orthorhombic HfMo<sub>2</sub>Si<sub>4</sub>Zr<sub>3</sub> (Amm2, #38) / HSE06 hybrid DFT / calculated band gap 0.00 eV
Ba2CrNbO6 (Fm-3m), -1.6% uniaxial strain along [111] / PBEsol+SOC (remark: not the ground state) / net magnetic moment 0.30 μB/atom
hexagonal AsC<sub>2</sub>Ti<sub>3</sub> (P6<sub>3</sub>/mmc, #194), -3% (10-10) biaxial strain / r2SCAN meta-GGA / volume 11.8 Å³/atom
gray As, ε_[1-100] = -1%, uniaxial / PET-OMAD-S+D3(BJ) (machine-learned potential) (remark: doubtful: it relaxed to a cell whose proportions differ from the given one's by over 8%) / energy relative to the unstrained cell 0.582 meV/atom / uniaxial stress, positive in tension -0.971 GPa
cubic MgRh<sub>2</sub>S<sub>4</sub> (Fd-3m, #227) / r2SCAN meta-GGA / elastic constant C44 48.65 GPa / Poisson's ratio (Hill average) 0.341 / longitudinal speed of sound in a polycrystal 5.883 km/s / transverse speed of sound in a polycrystal 2.892 km/s / elastic Debye temperature 365.9 K
tetragonal Cd<sub>5</sub>CrNi<sub>2</sub>O<sub>8</sub> (P4/mmm, #123) / HSE06 hybrid DFT (remark: doubtful: it includes the strain energy of another functional's geometry) / formation energy -1.13 eV/atom
cubic CdPt<sub>2</sub>Sc (Fm-3m, #225) / SevenNet-l3i5 (machine-learned potential) / formation energy -0.84 eV/atom
orthorhombic Nb<sub>5</sub>NiPtTi (Pmm2, #25), +0.75% (100) biaxial strain / r2SCAN meta-GGA / volume 16.7 Å³/atom
matlockite-type BaBrF / WC / volume 24.7 Å³/atom; vs measured: volume 25.20 Å³/atom (diffraction)
orthorhombic Cs<sub>2</sub>I<sub>3</sub>Tl (Immm, #71) / PET-OMAD-S (machine-learned potential) / formation energy -1.33 eV/atom
cubic H<sub>3</sub>Ru (Pm-3m, #221) / MACE-MPA-0 (machine-learned potential) / volume 5.7 Å³/atom
tetragonal Co<sub>2</sub>ScSn (P4/mmm, #123), ordered, space group P4/mmm, 67% unlike pairs / DFT-LDA / net magnetic moment 0.11 μB/atom; vs measured: Co2ScSn (Fm-3m): saturation moment per atom 0.255 μB (at 4.2 or 5 K)
Zr3FeSe6 (R-3) / r2SCAN meta-GGA / density 5.899 g/cm³ / mean distance to the nearest neighbour 2.646 Å / lattice constant a 6.511 Å / lattice constant c 18.48 Å / mean distance from the Fe site to its 6 nearest neighbours 2.619 Å
orthorhombic LiS<sub>2</sub>Sb (Pnma, #62), at p = 3 GPa / evGW@r2SCAN / calculated band gap 2.86 eV
rhombohedral BiLu<sub>3</sub>O<sub>6</sub> (R-3, #148) / r2SCAN meta-GGA / mean electron effective mass 2.35 m_e
tetragonal CdKNaS<sub>4</sub>Sn (I-4, #82), [100]–[001] shear strain: +0.75% / HSE06 hybrid DFT / calculated band gap 3.11 eV
orthorhombic NiPtRuTa (Pmmm, #47) / SevenNet-0 (machine-learned potential) / bulk modulus 253 GPa
hexagonal AuNiSr<sub>2</sub> (P6<sub>3</sub>/mmc, #194) / optB86b-vdW (remark: doubtful: it includes the strain energy of another functional's geometry) / formation energy -0.35 eV/atom
tetragonal Cu<sub>4</sub>Sc<sub>3</sub> (I4/mmm, #139) / r2SCAN meta-GGA / volume 16.3 Å³/atom
orthorhombic BaCa<sub>2</sub>Sn (Cmcm, #63) / HSE06 hybrid DFT (remark: without LO-TO splitting) / highest zone-center phonon frequency 177 cm-1
La2OSeF2 (R-3m), at 4 GPa / r2SCAN meta-GGA / lattice constant a 4.103 Å / lattice constant c 43.92 Å / density 6.393 g/cm³ / mean distance to the nearest neighbour 2.499 Å / shortest distance from F to its first shell of neighbours 2.377 Å / longest distance from F to its first shell of neighbours 2.704 Å; vs measured: La2OSeF2 (R-3m) at ambient pressure: a = 4.181, c = 44.782 Å (single crystal, single-crystal X-ray diffraction)
orthorhombic Co<sub>4</sub>Ge<sub>2</sub>Si<sub>2</sub>Ta<sub>3</sub> (Immm, #71) / mBEEF (remark: doubtful: it includes the strain energy of another functional's geometry) / formation energy -0.44 eV/atom
monoclinic AlF<sub>10</sub>GaNa<sub>4</sub> (C2/m, #12), [100]–[010] shear strain: +1.8% / HSE06+BSE / binding energy of the lowest direct exciton 2.255 eV / energy of the lowest bright exciton 6.435 eV / onset of strong absorption (10 per μm) 6.320 eV / reflectance at 589 nm 2.981 % / refractive index at 589 nm 1.417
Sr2LaO3F (P4/nmm) / r2SCAN meta-GGA / volume 19.3 Å³/atom